Computed values

| compound | symmetry | case | observed | theory | remark | result |
|---|---|---|---|---|---|---|
| hexagonal CoCu | P6_3/mmc | Pd incorporated on the Cu sublattice, sublattice concentration 1/18 | - | PET-OMat-S (machine-learned potential) | - | substitution energy -0.14 eV |
| hexagonal As2HfZr | P-6m2 | - | - | PBE | - | density of states within about 0.4 eV of the Fermi level 0.344 states/eV per atom |
| hexagonal SeTeW | P6_3mc | atomically thin sheet, 3 monolayers | - | rev-vdW-DF2 | doubtful | ionization potential 5.53 eV |
| SnSSe | P3m1 | neutral S vacancy (site 2 of 2), 24-atom cell, from the pure elements | - | SevenNet-l3i5+D3(BJ) (machine-learned potential) | - | formation energy 1.66 eV |
| AlB2-type B2Sc (11-20) surface | - | slab thickness = 6.3 Å | - | PBEsol | - | surface energy 3.34 J/m2 |
| monoclinic O3SiZn | C2/m | - | - | PBEsol | - | electron effective mass 0.33 m_e |
| Ge-I | - | - | a = 5.66 Å, density = 5.3 g/cm³ | r2SCAN | - | lattice constant a 5.675 Å; density 5.280 g/cm³; mean distance to the nearest neighbour 2.457 Å; mean distance from Ge to its 4 nearest neighbours 2.457 Å |
| rhombohedral HfNb2Si4Ti | R3m | neutral Nb vacancy (site 1 of 2), pure-element reservoirs, 32-atom supercell | - | r2SCAN | - | formation energy 2.17 eV |